DFT results

Formula; Space group; System; Functional; Remark; Result; experiment
SnGaBr5; Immm; -; revM06; -; calculated minimum direct band gap 3.512 eV; -
C2H6Hg; P21/c; at 0.5 GPa; rev-vdW-DF2; -; calculated minimum direct band gap 4.048 eV; -
HgCdSeTe; P3m1; -1.2% uniaxial strain along [1-100]; SOGGA; -; volume per atom 31 Å³/atom; -
LiNi₂; Pnma, orthorhombic; lattice parameters set to MgNi₂ values; r²SCAN; -; calculated E_g 0.0 eV; -
Ga₃AlP₃As; Pmm2, orthorhombic; -; DFT-LDA; doubtful: it includes the strain energy of another functional's geometry; formation energy from the elements -0.4 eV/atom; -
RbAlSe₂O₈; P-3m1, trigonal; under an applied pressure of 8 GPa; r²SCAN; -; "onset of the high-absorption region (α ≥ 10/μm) 5.580 eV; reflectance at 589 nm 7.288 %; refractive index n (λ = 589 nm) 1.740; imaginary refractive index (589 nm) 0.000; refractive index n (λ = 193 nm) 2.017; imaginary refractive index (193 nm) 0.362"; -
Ba₂SrWS₆; C2/m, monoclinic; -; r²SCAN; -; volume per atom 27 Å³/atom; -
Sr₄Te₃S; Pm-3m, cubic; ε = +2% along [001], all other strain components zero; PET-OMat-S (machine-learned potential); -; "total energy per atom referenced to zero strain 3.218 meV/atom; applied uniaxial stress (σ > 0 for tension) 1.386 GPa"; -
La4SnSbTe2; P2/m; -; HSE; -; volume per atom 35 Å³/atom; -
ZrSn₃S₈; P3m1, trigonal; -; HSE06+D3(BJ); -; calculated minimum direct band gap 2.427 eV; -
C₁₀H₁₀Cl₆IN₂P; C2/m, monoclinic; -; r2SCAN+D3(BJ); -; formation energy from the elements -0.2 eV/atom; -
Nb₂Mn₃Au; P6₃/mmc, hexagonal; -; r²SCAN; -; calculated E_g 0.0 eV; -
BaScAgTe3; Cmcm; -; r²SCAN; -; bulk modulus K 40 GPa; -
La₂FeO₄; Fmmm, orthorhombic; -; GGA-PBEsol; doubtful: it relaxed to a cell whose proportions differ from the given one's by over 8%; magnetic moment per atom 0.4 μB/atom; -
α-Ta₂C; P-3m1, trigonal; biaxial ε_∥ = -1.5%, (10-10) plane; r²SCAN; -; "density of states N(E) averaged over approximately E_F ± 0.2 eV 0.232 states/eV per atom; total energy per atom referenced to zero strain 11.04 meV/atom; direction-averaged in-plane stress σ_ip (positive for tension) -8.564 GPa"; -
TlIF6; R-3m; -; PET-MAD-S 1.6 (machine-learned potential); -; "G_H 6.77 GPa; VRH Young's modulus 18.00 GPa; elastic stiffness c11 34.13 GPa; elastic stiffness c12 13.72 GPa; elastic stiffness c13 9.36 GPa; elastic stiffness c33 27.93 GPa"; -
WP₄; C2/c, monoclinic; -; HSE; -; calculated E_g 0.0 eV; -
C₅H₅NTe₃; P-1, triclinic; -; r2SCAN+D3(BJ); -; calculated E_g 0.4 eV; -
CsRbH₂Cl₄; I422, tetragonal; under an applied pressure of 1.5 GPa; HSE; -; volume per atom 27 Å³/atom; -
Cr₃Sn; Pm-3n, cubic; -; PET-OMat-S (machine-learned potential); -; formation energy from the elements 0.3 eV/atom; -
ZrW₂CrC₄; R3m, rhombohedral; -; GGA-PBEsol; -; volume per atom 10 Å³/atom; -
Al₂Ga₂S₅Se; C2, monoclinic; biaxial ε_∥ = -0.75%, (001) plane; HSE; -; CBM effective mass 0.47 m_e; -
CuHg2GaSe4; Aem2; -; PET-OMat-S (machine-learned potential); -; bulk modulus K 49 GPa; -
WC-type MoP; -; biaxial ε_∥ = -2%, (11-20) plane; r²SCAN; -; volume per atom 14 Å³/atom; unstrained MoP (P-6m2): volume = 14.35 Å³/atom (diffraction)